Computed values

AgAl (space group No. 227), (001)-oriented surface, 4.0-Å-thick slab by HISS (remark: doubtful: it includes the strain energy of another functional's geometry) => specific surface energy 1.04 J m-2
m-lanthanum niobate, lutetium incorporated on the lanthanum sublattice, 1 out of 4 by hybrid DFT (HSE06) (remark: doubtful: the cells may differ in a second way, such as a distortion that only some of them made, so their differences needn't come from the stated change) => theoretical max. energy gap near EF 5.609 eV, theoretical energy gap between occupied and unoccupied states 5.609 eV; vs measured: undoped LaNbO4 (monoclinic fergusonite, C2/c): band gap 4.35 eV (powder, UV-vis diffuse reflectance)